DFT results

## Ni5Ag in P4/mmm
r2SCAN results
net magnetic moment μ: 0.59 μB/atom

## Li2CdSnS4 in No. 121
PET-OMAD-S (machine-learned potential) results
compression modulus: 40 GPa

## HfMo3CN3 in No. 38
PBEsol results
volume: 10.4 Å³/atom

## InGa4As5 in Imm2
HSE06 results
calculated band-gap energy: 1.02 eV
measured: Ga0.8In0.2As (alloy, F-43m): band gap 1.13 eV (film, 300 K, direct, epitaxial single crystal on (100) GaAs, n = 1e17 to 1e18 cm-3, electroreflectance)

## BaMgGa2Al in I-4m2
r2SCAN results
heat of formation: -0.43 eV atom⁻¹

## AlAs in No. 136, uniaxial [110] strain of -2.4%
HSE06 results
calculated E_g^dir: 2.016 eV
measured: unstrained AlAs (F-43m): smallest direct gap 3.02 eV (at room temperature)

## ZrGeO4 in No. 88
rigid-ion Morse (force field) results
volume: 10.5 Å³/atom
measured: volume 10.41 Å³/atom (diffraction)

## Sr2SiO4 in No. 11
r2SCAN results
remark: without LO-TO splitting
highest-frequency Γ mode without LO–TO splitting: 921 cm-1